Simulation summary

With PBEsol, we obtain for chalcopyrite AgInSe2 (I-42d) an elastic stiffness coefficient c44 of 20.03 GPa, a Voigt-Reuss-Hill Poisson ratio ν_VRH of 0.378, a polycrystalline longitudinal sound velocity of 3.558 km s⁻¹, a speed of sound (shear waves, polycrystal) of 1.576 km s⁻¹ and a θD from elastic constants of 175.8 K. Measurements on AgInSe2 (I-42d) find a longitudinal speed of sound of 3.296 km/s (tetragonal chalcopyrite, ceramic, ultrasonic resonance interference), a transverse speed of sound of 1.515 km/s (tetragonal chalcopyrite, ceramic, ultrasonic resonance interference) and a Debye temperature of 138 K (chalcopyrite, single crystal).

Calculations on tetragonal Hf5Fe4Pd (P4/mmm, #123) with r2SCAN yield an E_form of -0.22 eV atom⁻¹.

With r2SCAN, we obtain for the (110) surface of Ra2CaSeO6 (Fm-3m) (5.9 Å film) a calculated band-gap energy of 2.04 eV.

Calculations on rhombohedral SrMg2Rh (R3m, #160) with PBEsol+DMFT yield a maximum PM-phase persistent d-shell moment of 0.019 μB, a largest instantaneous d-electron local moment of 0.848 μB and a ratio of the quasiparticle effective mass to the band mass of 1.021.

Calculations on the (100) surface of β-PbO2 (P42/mnm) (7.5 Å film) with HSE06 yield a calculated smallest direct gap of 1.646 eV.

With PET-OMat-S (machine-learned potential), we obtain for C54 TiGe2 (Fddd, #70) an E_form of -0.43 eV atom⁻¹.

With HISS, we obtain for arsenic on the gold site in delta-AuSn (sublattice concentration 1/16) a D(E) averaged from about 0.4 eV below to about 0.4 eV above EF of 0.311 states/eV per atom.

With PBEsol, we obtain for hexagonal MgHf4InN2 (P-6m2, #187) an E_form of -1.03 eV atom⁻¹.